Calculated properties

According to DFT-PBE, the (001) surface of GaAlS3 [C2/m] (6.9 Å film) has an electron affinity of 4.78 eV.
According to DFT-PBEsol, the (0001) facet of trigonal MnLi$_2$O$_2$ [P-3m1] (t$_{film}$ = 5.2 Å) (remark: doubtful) has an electron affinity of 1.64 eV.
At the DFT-r2SCAN level, the (110) facet of zincblende gallium phosphide [F-43m] (t$_{film}$ = 15.6 Å) shows an electron affinity of 4.14 eV. Measurements on it find an electron affinity of 3.45 eV (single crystal, (110) face, cleaved surface, approximate preliminary value, photoemission).
At the PBE+D3(BJ) level, a sheet of 3R-MoSSe [R3m] (1 layer) (remark: doubtful) shows an electron affinity of 4.35 eV.
According to HSE06@PBE, the (10-10) surface of wurtzite AlN [P63mc] (8.1 Å film) has an electron affinity of 2.78 eV. Experiment gives AlN (P63mc) an electron affinity of 1.9 eV.
According to MS2, a sheet of AsSbBr3I3 (remark: doubtful) has an electron affinity of 3.87 eV.
According to DFT (LDA), the (0001) facet of corundum-type gallium(III) oxide (t$_{film}$ = 4.5 Å) has an electron affinity of 4.37 eV. As measured, Ga2O3 (C2/m) has an electron affinity of 4 eV.
At the DFT-PBE level, the (11-20) facet of rhombohedral lithium thiogallate [R3m] (t$_{film}$ = 9.0 Å) shows an electron affinity of 4.03 eV.
According to HSE06@PBE, a sheet of Sb2Se3 [Pnma] (4 layers) has an electron affinity of 4.06 eV. In experiments on Sb2Se3 (Pnma), the electron affinity is 4.15 eV.
According to DFT-r2SCAN, the (100) facet of tetragonal lithium thiophosphate [I-42m] (t$_{film}$ = 14.0 Å) has an electron affinity of 3.72 eV.
According to DFT-PBEsol, the (11-20) facet of rhombohedral silver cobalt oxide [R-3m] (t$_{film}$ = 5.7 Å) has an electron affinity of 4.41 eV.
At the DFT-r2SCAN level, an atomically thin sheet of α-germanium monosulfide (1 layer thick) shows an electron affinity of 3.25 eV. In the lab, GeS (Pnma) shows an electron affinity of 4.11 eV (photoemission ionisation energy minus band gap).
At the r²SCAN+D4 level, the (11-20) surface of α-LiGaO2 [R-3m] (8.7 Å film) shows an electron affinity of 3.06 eV.
According to DFT-PBEsol, the (11-20) facet of trigonal B$_4$N$_3$P [P3m1] (t$_{film}$ = 4.0 Å) has an electron affinity of 4.95 eV.
According to DFT-r2SCAN, the (010) facet of monoclinic Ge$_2$SeTe [Cm] (t$_{film}$ = 8.1 Å) has an electron affinity of 4.10 eV.
At the PBEsol+D3 level, the (001) facet of rutile tin dioxide [P4$_2$/mnm] (t$_{film}$ = 8.0 Å) shows an electron affinity of 5.86 eV. As measured, SnO2 (P42/mnm) has an electron affinity of 4.8 eV.
According to DFT-HSE06, the (11-20) facet of trigonal In$_2$NP [P3m1] (t$_{film}$ = 3.9 Å) has an electron affinity of 3.50 eV.
According to WC, the (100) facet of orthorhombic WTiO$_5$ [Pmn2$_1$] (t$_{film}$ = 7.6 Å) has an electron affinity of 4.98 eV.
According to DFT-HSE06, an atomically thin sheet of WMo$_3$P$_4$Br$_4$ (remark: doubtful) has an electron affinity of 2.94 eV.
According to PBE0@PBE, an atomically thin sheet of aluminum monotelluride has an electron affinity of 2.75 eV.
At the AM05 level, the (100) facet of β-NaFeO2-type magnesium silicon nitride (t$_{film}$ = 5.3 Å) shows an electron affinity of 2.10 eV.
At the PW91 level, the (001) facet of gamma-lithium aluminum oxide (t$_{film}$ = 4.7 Å) shows an electron affinity of 2.64 eV.
At the DFT-PBE level, the (001) facet of orthorhombic Zn$_2$MgO$_3$ [Immm] (t$_{film}$ = 18.0 Å) shows an electron affinity of 4.52 eV.
At the SCAN level, the (110) surface of zinc-blende BP [F-43m] (6.4 Å film) shows an electron affinity of 5.11 eV.
According to DFT-PBE, the (100) surface of BaClBr [P4/nmm] (4.9 Å film) has an electron affinity of 2.19 eV.
According to DFT-r2SCAN, the (110) facet of orthorhombic HgCdSe$_2$ [Pmn2$_1$] (t$_{film}$ = 11.4 Å) has an electron affinity of 4.70 eV.
According to DFT-PBEsol, the (110) facet of cubic gallium arsenide (t$_{film}$ = 4.1 Å) has an electron affinity of 3.59 eV. In the lab, it shows an electron affinity of 4.07 eV (single crystal, (110) face, photoelectric threshold minus gap).
At the DFT-r2SCAN level, the (110) facet of chalcopyrite copper indium sulfide [I-42d] (t$_{film}$ = 9.9 Å) shows an electron affinity of 4.43 eV. In the lab, CuInS2 (chalcopyrite, I-42d) shows an electron affinity of 4.04 eV.
At the DFT-HSE06 level, the (110) facet of antifluorite dipotassium oxide (t$_{film}$ = 11.2 Å) shows an electron affinity of 1.25 eV.
According to r²SCAN+D3(BJ), the (100) surface of InAl2P2As [Imm2] (8.0 Å film) has an electron affinity of 4.09 eV.
According to HSE06@PBE, the (001) surface of orthorhombic NaO4Cl [Cmcm] (14.2 Å film) has an electron affinity of 1.39 eV.
At the PBE0@PBE level, an atomically thin sheet of tungstenite (tungsten disulfide) [P6$_3$/mmc] (3L) shows an electron affinity of 3.40 eV. Measurements on WS2 (R3m) find an electron affinity of 3.62 eV (film, 1 layer, inverse photoemission with UPS).